Computed values

Compound  Symmetry  System  Functional  Remark  Result  measured
PbSSe4  Pmn2_1, #31  -  rev-vdW-DF2  -  volume 26 A^3/atom  -
cubic zirconium dihydride  -  -  DFT (LDA)  doubtful: the cell is unstable against strain in DFT  C11 104.3 GPa; C12 171.5 GPa; C44 -25.91 GPa  -
TiHf2SiO8  I-4m2, #119  +2% biaxial strain in the (001) plane  hybrid DFT (HSE06)  -  calculated E_g 5.7 eV  -
bixbyite manganese(III) oxide  Ia-3, #206  -  DFT-PBEsol  -  net spin moment 1.6 μ_B/atom  -
ZrNbCN  P4/mmm  -  rev-vdW-DF2  -  density of states N(E) averaged over approximately E_F ± 0.2 eV 0.369 states/eV per atom; average Fermi velocity 7.725 10⁵ m/s; Voigt–Reuss–Hill shear modulus 179.0 GPa; aggregate Young's modulus Y (VRH) 439.8 GPa; C11 465.8 GPa; C12 217.8 GPa  -
chalcopyrite AgInS2  I-42d  -2% biaxial strain in the (110) plane  HSE06@PBE  -  calculated E_g 1.4 eV  unstrained AgInS2 (chalcopyrite, I-42d): band gap = 1.87 eV (300 K)
Ru2LaKO6  Amm2, #38  -  MACE-MPA-0 (machine-learned potential)  -  lowest zone-center optical phonon frequency (negative if imaginary) 88.80 1/cm  -
Ag2KAsO4  I-42m, #121  +1.5% uniaxial strain along [110]  DFT-PBE  -  lattice parameter along the a axis 6.016 Å; c lattice constant 7.158 Å; volumetric mass density 5.049 g/cc; mean nearest-neighbour distance 2.045 Å; shortest O–X distance (X in the first shell) 1.737 Å; distance from O to its farthest first-shell neighbor 1.741 Å  unstrained Ag2KAsO4 (I-42m): a = 5.903, c = 7.082 Å (293 K, diffraction)
hcp Cd  P63/mmc  at 3 GPa  DFT-PBEsol  -  volume 20 A^3/atom  Cd (P63/mmc) at ambient pressure: volume = 21.59 Å³/atom (diffraction)
Al3PAsSb  Cm  +1.5% biaxial strain in the (001) plane  GW (G₀W₀@PBE)  -  calculated smallest direct gap 1.590 eV  -
Pt2Mo-type Ni2V  Immm, #71  -1.5% biaxial strain in the (100) plane  PET-OMAD-S (machine-learned potential)  -  volume 11 A^3/atom  unstrained Ni2V (Immm): volume = 11.57 Å³/atom (diffraction)
hafnium nitride  P6_3/mmc, #194  -  r2SCAN+rVV10  -  density of states N(E) averaged over approximately E_F ± 0.2 eV 0.312 states/eV per atom; average Fermi velocity 6.425 10⁵ m/s  -
MoMnS3  P2_1/m, #11  -  MACE-MPA-0 (machine-learned potential)  not the ground state  Voigt–Reuss–Hill shear modulus 22.66 GPa; aggregate Young's modulus Y (VRH) 53.95 GPa; isotropic Poisson ratio (VRH) 0.191; aggregate compressional wave velocity V_P 3.567 km s⁻¹; polycrystalline transverse sound velocity 2.205 km s⁻¹; θ_D^el 278.3 K  -
bcc tantalum  -  at 1.5 GPa  DFT-PBEsol  -  calculated E_g 0.0 eV  Ta (Im-3m) at ambient pressure: band gap = 0 eV (a metal, no gap)
chromium diantimonide  Pnn2, #34  -2.4% uniaxial strain along [010]  DFT-PBEsol  -  volume 22 A^3/atom  unstrained CrSb2 (Pnnm): volume = 22.59 Å³/atom (diffraction)
HgZn4S3Se2  Cm  -  PET-MAD-S 1.6 (machine-learned potential)  -  volume 22 A^3/atom  -